Calculated properties

CsKAgSb (Ama2) / vdW-DF3-opt2 / calculated electronic band gap: 1.24 eV
Ir2SnPb3 (Pn-3m), under +1.5% shear between [001] and [110] / HSE06 hybrid DFT / calculated electronic band gap: 0.00 eV
RbNa2AgO2 (Pnnm) / r2SCAN meta-GGA / calculated electronic band gap: 2.22 eV
Mg5Au3 (Cmmm) / r2SCAN meta-GGA / calculated electronic band gap: 0.00 eV
Be2TeO (Cm) / DFT (PBEsol) / calculated electronic band gap: 2.00 eV
B4AlSb3As2 (Imm2), +1.5% [001] uniaxial strain / WC / calculated electronic band gap: 0.00 eV
Sr2SnO4 (Cmce) / r2SCANh+SOC / calculated electronic band gap: 4.60 eV; vs observed: optical gap 4.6 eV (roughly, at an unstated temperature, by optical absorption)
SnGe2C (R3m), biaxial ε_∥ = -1%, (0001) plane / r2SCAN+SOC / calculated electronic band gap: 0.00 eV
Zn3HgW2O8 (P1), +1.2% [001] uniaxial strain / LC-ωPBE / calculated electronic band gap: 6.44 eV
CuAu-ordered CuInS2 (P-4m2) / HSE12s / calculated electronic band gap: 1.35 eV; vs observed: CuInS2 (chalcopyrite, I-42d): band gap 1.53 eV
Sn2As2Te5 (P-3m1), biaxial ε_∥ = -2%, (0001) plane / revPBE0 (remark: doubtful) / calculated electronic band gap: 0.81 eV
AlAsO4 (Cmcm) / evGW@r2SCAN / calculated electronic band gap: 6.99 eV